## Zn2OS (I-42d, No. 122), biaxial ε∥ = -3.6%, (100) plane
r2SCAN meta-GGA results
mean atomic volume: 15 Å³/atom

## CuCd2InSe4 (Cm, No. 8)
r2SCAN meta-GGA results
lattice parameter a: 15.67 Å
lattice constant b: 4.220 Å
c-axis length: 7.291 Å
theoretical density: 5.596 g/cm^3
mean distance to the closest neighbouring atom: 2.529 Å
cell angle beta (conventional cell): 117.7 degrees

## TaCoIrAl (Pmmm, No. 47), in the TaRuIrAl lattice
DFT (PBEsol) results
net magnetization: 0.2 Bohr magnetons per atom

## CrAl3 (I4/mmm, No. 139)
HSE06 hybrid DFT results
density of states N(E) averaged over approximately EF ± 0.4 eV: 0.221 states/eV per atom
maximum local spin moment: 3.461 μB

## NiSiGe (F-43m, No. 216)
PET-OMat-S (machine-learned potential) results
longitudinal acoustic velocity (polycrystalline average): 5.305 km/s
polycrystalline transverse sound velocity: 2.220 km/s
elastic Debye temperature θD: 306.5 K

## InAl3P2As2 (R3m, No. 160)
AM05 results
mean atomic volume: 23 Å³/atom

## spinel zinc gallate (Fd-3m, No. 227)
HSE06 hybrid DFT results
remark: without LO-TO splitting
highest Γ-point phonon frequency: 716 1/cm
measured: highest zone-centre phonon 706 cm⁻¹ (powder, Raman)

## palladium (Pd) (R-3m, No. 166)
GFN1-xTB (tight binding) results
mean atomic volume: 16 Å³/atom
measured: Pd (Fm-3m): volume 14.75 Å³/atom (diffraction)

## AuCu2PS4 (I-42m, No. 121)
PET-OMAD-S+D3(BJ) (machine-learned potential) results
remark: without LO-TO splitting
highest Γ-point phonon frequency: 485 1/cm

## Ga2SeS4 (C2/m, No. 12)
MACE-MPA-0+D3(BJ) (machine-learned potential) results
remark: doubtful: the cell and its end members may not have kept one structure
ΔE_mix vs. C2/m Ga2Se5 and C2/m Ga2S5: -59.20 meV per atom

## K3InI4 (I4/mmm, No. 139), +3% axial strain along [100] at fixed cross-section
mTASK results
calculated band gap: 3.9 eV

## hafnium indium carbide MAX phase, P = 16 GPa
HISS results
density of states N(E) averaged over approximately EF ± 0.2 eV: 0.186 states/eV per atom

## ordered Si0.375Ge0.625 (R3m, No. 160)
r2SCAN meta-GGA results
lowest optical phonon frequency at Γ (imaginary shown as negative): 59.51 1/cm
mean κ_lat (T = 300 K): 41.46 W/m·K
κL perpendicular to c at room temperature: 48.79 W/m·K
κl,avg (300 K, no isotope scattering): 46.61 W/m·K

## La2Al2TeSe3 (Pm, No. 6)
PET-OMAD-S (machine-learned potential) results
bulk elastic modulus: 54 GPa

## VWS4 (Amm2, No. 38)
rVV10 results
net magnetization: 0.1 Bohr magnetons per atom

## Sc4P3Se (Pm-3m)
DFT (PBEsol) results
density of states N(E) averaged over approximately EF ± 0.2 eV: 0.205 states/eV per atom
Hill shear modulus: 67.98 GPa
polycrystalline Young's modulus (Hill): 167.3 GPa
elastic tensor component C11: 238.4 GPa
elastic tensor component C12: 35.83 GPa
elastic tensor component C44: 51.80 GPa

## TlRbBi2S4 (C2, No. 5)
AM05 results
E_form: -0.6 eV atom⁻¹

## La2RhTe (R-3m, No. 166)
r2SCAN meta-GGA results
remark: without LO-TO splitting
highest Γ-point phonon frequency: 145 1/cm

## Sc3Zn2Ge (P-3m1, No. 164)
r2SCAN meta-GGA results
remark: without LO-TO splitting
highest Γ-point phonon frequency: 249 1/cm

## indium arsenate (InAsO4) (Cmcm, No. 63)
r2SCAN meta-GGA results
mean atomic volume: 13 Å³/atom

## AgTeF6 (Fm-3m, No. 225)
PBEsol+D3 results
calculated band gap: 0.0 eV

## TaW3 (Immm), -1% biaxial strain in the (001) plane
HSE06 hybrid DFT results
calculated band gap: 0.0 eV

## CsScGeBr6 (P312, No. 149), +4.5% shear, axes [11-20] and [0001]
HISS+SOC results
calculated lowest direct bandgap: 4.290 eV

## Zr2NbTiSi4 (Pm, No. 6)
MACE-MPA-0 (machine-learned potential) results
lowest optical phonon frequency at Γ (imaginary shown as negative): 126.0 1/cm

## GeGaSbSe (P3m1, No. 156)
BEEF-vdW results
E_form: -0.2 eV atom⁻¹

## Y2CuZnP2O2 (P-4m2)
r2SCAN+rVV10 results
mean atomic volume: 16 Å³/atom

## Hg2MoWO8 (C2, No. 5)
r2SCAN meta-GGA results
total (electronic + ionic) dielectric constant: 12

## La6As2PSb3 (C2/m, No. 12)
r2SCAN meta-GGA results
density of states N(E) averaged over approximately EF ± 0.4 eV: 0.128 states/eV per atom
max. Γ phonon freq. (computed cell): 201.4 1/cm
ΔE_mix vs. R-3m La2AsSb and R-3m La2PSb: 0.975 meV per atom

## MgTl2SnS4 (I-42m, No. 121)
rev-vdW-DF2 results
average electron effective mass: 0.36 m0

## MgV2Cl6 (C2/m, No. 12)
HSE06+D3(BJ) results
remark: not the ground state; doubtful
average electron effective mass: 1.05 m0

## Nb4C3 (R3m)
HSE06 hybrid DFT results
calculated band gap: 0.0 eV

## HfTaMo2C4 (Cmmm, No. 65)
DFT (PBEsol) results
mean atomic volume: 11 Å³/atom